Calculated properties

Formula; Symmetry; System; Functional; Remark; Result; experiment
MoZn; I4/mmm; (100) in-plane biaxial strain of -2%; optPBE-vdW; -; density of electronic states g(E) within roughly 0.2 eV on either side of the Fermi level 0.399 states/eV per atom; -
Cu2NiTaTi; P4/nmm; (110) in-plane biaxial strain of -3.6%; mTASK; -; density of electronic states g(E) within roughly 0.2 eV on either side of the Fermi level 0.480 states/eV per atom; -
Pd2HfGe2; I4/mmm; -; r2SCAN; -; density of electronic states g(E) within roughly 0.2 eV on either side of the Fermi level 0.472 states/eV per atom; -
CaGa2PdZn; I-4m2; at 2.5 GPa; BLYP; -; density of electronic states g(E) within roughly 0.2 eV on either side of the Fermi level 0.463 states/eV per atom; -
Au2CuSbS4; I-42m; -; LAK; -; density of electronic states g(E) within roughly 0.2 eV on either side of the Fermi level 0.218 states/eV per atom; -
CuIn4Ni5; P4/mmm; -; WC; -; density of electronic states g(E) within roughly 0.2 eV on either side of the Fermi level 0.497 states/eV per atom; -
ZrNbSe4; P2/m; -; revTPSS; -; density of electronic states g(E) within roughly 0.2 eV on either side of the Fermi level 0.439 states/eV per atom; -
CuCrS2; R3m; -; PBEsol; -; "density of electronic states g(E) within roughly 0.2 eV on either side of the Fermi level 0.476 states/eV per atom; ⟨vF⟩ 3.373 10⁵ m/s; DOS spin polarization near EF 90.84 %; maximum site-projected spin moment 2.897 μ_B"; ordered moment 2.37 μB (for Cr, by neutron diffraction)
Ag3Cu4Sn3; P3m1; (0001) in-plane biaxial strain of -4.5%; PBEsol; -; "density of electronic states g(E) within roughly 0.2 eV on either side of the Fermi level 0.368 states/eV per atom; energy difference ΔE with respect to the unstrained lattice 25.34 meV/atom; avg. in-plane stress (+ = tension) -5.058 GPa"; -
C4TiV2W; C2/m; -; BEEF-vdW; -; density of electronic states g(E) within roughly 0.2 eV on either side of the Fermi level 0.467 states/eV per atom; -
CaY2Pt3; P4/mmm; on the lattice of CaSc2Pt3; PBEsol; -; density of electronic states g(E) within roughly 0.2 eV on either side of the Fermi level 0.426 states/eV per atom; -
Ti2Rh2In; P4/mbm; -; vdW-DF-cx; -; density of electronic states g(E) within roughly 0.2 eV on either side of the Fermi level 0.766 states/eV per atom; -
IrTaTi2; P42/mmc; -; HSE06; -; density of electronic states g(E) within roughly 0.2 eV on either side of the Fermi level 0.520 states/eV per atom; -
Pt2SSe4TeW; Cm; -; PBEsol; -; density of electronic states g(E) within roughly 0.2 eV on either side of the Fermi level 0.439 states/eV per atom; -
C6Ge3Si; R3m; -; TPSS; -; density of electronic states g(E) within roughly 0.2 eV on either side of the Fermi level 0.136 states/eV per atom; -
Pd3S5Se; R3; (0001) in-plane biaxial strain of +2%; LDA; -; density of electronic states g(E) within roughly 0.2 eV on either side of the Fermi level 0.356 states/eV per atom; -
Ga2Ir3Ni; P-3m1; -; BEEF-vdW; -; density of electronic states g(E) within roughly 0.2 eV on either side of the Fermi level 0.859 states/eV per atom; -
Au7Co; Fm-3m; -; PBEsol; "not the ground state; doubtful"; density of electronic states g(E) within roughly 0.2 eV on either side of the Fermi level 0.822 states/eV per atom; -
Ge2NbZr2; P4/mbm; -; revTPSS; -; density of electronic states g(E) within roughly 0.2 eV on either side of the Fermi level 0.489 states/eV per atom; -
Al2BaO6Sn; P4/mmm; -; PBEsol; -; density of electronic states g(E) within roughly 0.2 eV on either side of the Fermi level 0.224 states/eV per atom; -
MoNiRu2; P4/mmm; +1.6% strain applied along the [100] axis; AM05; -; "density of electronic states g(E) within roughly 0.2 eV on either side of the Fermi level 0.683 states/eV per atom; ⟨vF⟩ 4.488 10⁵ m/s; energy difference ΔE with respect to the unstrained lattice 3.390 meV/atom; σ_uniaxial (tensile > 0) 5.205 GPa"; -
Au2GeTe3; Imm2; -; PBEsol; -; density of electronic states g(E) within roughly 0.2 eV on either side of the Fermi level 0.252 states/eV per atom; -
VNiSi; P-62m; -; rSCAN; not the ground state; "density of electronic states g(E) within roughly 0.2 eV on either side of the Fermi level 0.484 states/eV per atom; DOS spin polarization near EF 8.57 %; maximum site-projected spin moment 1.318 μ_B"; -
Fe3CoPt2; C2/m; -; PBEsol; -; "density of electronic states g(E) within roughly 0.2 eV on either side of the Fermi level 0.955 states/eV per atom; DOS spin polarization near EF -39.88 %; polycrystalline shear modulus in the Voigt-Reuss-Hill approximation 87.46 GPa; modulus of elasticity (Hill average) 231.4 GPa; maximum site-projected spin moment 2.772 μ_B; isotropic Poisson ratio (VRH) 0.323"; -